DFT results

When CdTi3N2 (P63/mmc) (face: (0 0 1)) is calculated with DFT-r2SCAN, the share of the equilibrium shape on {001} is 28 %.

We ran DFT-r2SCAN on Fe13Pt3 (Amm2) and found that its density is 10.76 g/cm³, its energy above competing phases is 33 meV/atom, its cohesive energy is 4.99 eV/atom and its states at Fermi level is 0.53 per eV per atom.

We ran DFT-r2SCAN on LaTa2Ge2 (I4/mmm) and found that its net moment is 0.00 μB/atom.

We ran DFT-r2SCAN on Ca7NbSi4O17F (Pc) and found that its volume is 13.1 Å³/atom. Measurements on it find a volume of 13.07 Å³/atom (diffraction).